First-principles data

compound & symmetry & system & method & remark & volume [Å³ per atom] & experiment \\
\hline
tetragonal SiGeO4 & I4_1md & +2% uniaxial strain along [001] & PBEsol+D3(BJ) & - & 8.7 & - \\
orthorhombic W2VTa & Pmmm & - & SCAN & - & 15.4 & - \\
L12 Pd3Mn & Pm-3m & - & DFT (PBE) & - & 15.1 & Pd3Mn (I4/mmm): volume = 14.83 Å³/atom (diffraction) \\
CdSnSb2 & I-42d & -0.75% biaxial strain in the (001) plane & r2SCAN meta-GGA & - & 34.8 & - \\
hexagonal Pb2La & P6/mmm & - & DFT (PBEsol) & - & 30.6 & - \\
TlGaPAs & Pmm2 & +1.5% biaxial strain in the (001) plane & MACE-MPA-0 (machine-learned potential) & - & 25.9 & - \\
cubic zinc telluride & - & - & PBE+D3 & - & 28.9 & volume = 28.08 Å³/atom (diffraction) \\
monoclinic Mo2SSe2Te & P2_1/m & +2.4% biaxial strain in the (001) plane & PET-OMAD-S+D3(BJ) (machine-learned potential) & - & 19.8 & - \\
tetragonal Zn5CdSb4 & P-42m & - & DFT (PBEsol) & - & 25.3 & - \\
tetragonal ScNbO4 (scandium niobate) & P-4m2 & - & DFT (PBEsol) & - & 10.4 & - \\
CdZn4Se5 & R3m & -1% biaxial strain in the (0001) plane & DFT (PBEsol) & - & 23.2 & - \\
monoclinic AlSc3YN5 & Cm & -0.5% biaxial strain in the (010) plane & SCAN & - & 11.5 & - \\
orthorhombic Al4Cu2Co3Ti3 & C222 & - & MACE-MPA-0 (machine-learned potential) & - & 13.7 & - \\
monoclinic Al3ScO6 & Cm & +1.2% biaxial strain in the (100) plane & DFT (PBEsol) & - & 10.5 & - \\
tetragonal Lu2Ba3S6 & I4/mmm & - & DFT (PBEsol) & - & 28.5 & - \\
monoclinic ScInO3 & C2/m & - & MACE-MPA-0 (machine-learned potential) & - & 13.0 & - \\
NiAs-type molybdenum mononitride & P6_3/mmc & - & r²SCAN+rVV10 & - & 9.9 & MoN (P63mc): volume = 10.01 Å³/atom (diffraction) \\
cubic Na2O (sodium oxide) & Pn-3m & - & DFT (PBE) & - & 21.5 & Na2O (Fm-3m): volume = 14.25 Å³/atom (diffraction) \\
tetragonal Fe2PCl & P4mm & +2% uniaxial strain along [110] & rev-vdW-DF2 & - & 17.0 & - \\
hexagonal ZrN (zirconium nitride) & P6_3/mmc & - & rev-vdW-DF2 & - & 12.1 & ZrN (Fm-3m): volume = 11.99 Å³/atom (diffraction) \\
trigonal AlAuCo & P3m1 & - & DFT (PBEsol) & - & 14.1 & - \\
monoclinic TiNb3Ta2C6 & Pm & -1.2% uniaxial strain along [010] & r2SCAN meta-GGA & - & 11.0 & - \\
orthorhombic Ni3CoSi4 & Pmc2_1 & +1.6% biaxial strain in the (001) plane & DFT (PBEsol) & - & 12.0 & - \\
orthorhombic SnO (tin monoxide) & Pmn2_1 & -3% biaxial strain in the (010) plane & r²SCAN+rVV10 & - & 18.1 & unstrained SnO (P4/nmm): volume = 18.13 Å³/atom (296 K, diffraction) \\
cubic cesium manganese fluoride & - & - & DFT (PBEsol) & - & 15.7 & - \\
In2SbAs & P-4m2 & -1.5% uniaxial strain along [001] & MACE-MPA-0 (machine-learned potential) & - & 32.7 & - \\
rhombohedral Pt2LaSi & R-3m & +1% uniaxial strain along [11-20] & DFT (PBEsol) & - & 19.9 & - \\
hexagonal NiPtRu2 & P-6m2 & - & r²SCAN+rVV10 & - & 13.3 & - \\
NaCl-type zinc sulphide & - & - & r2SCAN meta-GGA & - & 16.2 & ZnS (16-layer polytype, P63mc): volume = 19.78 Å³/atom (diffraction) \\
monoclinic Zn5Cd3S5Se3 & Cm & +0.8% uniaxial strain along [010] & SevenNet-0 (machine-learned potential) & - & 23.7 & - \\
cubic Cr (chromium) & Im-3m & - & DFT-LDA & doubtful & 10.8 & volume = 11.99 Å³/atom (diffraction) \\
HgZnSeTe & R3m & +2.4% biaxial strain in the (0001) plane & PET-OMAD-S+D3(BJ) (machine-learned potential) & - & 28.1 & - \\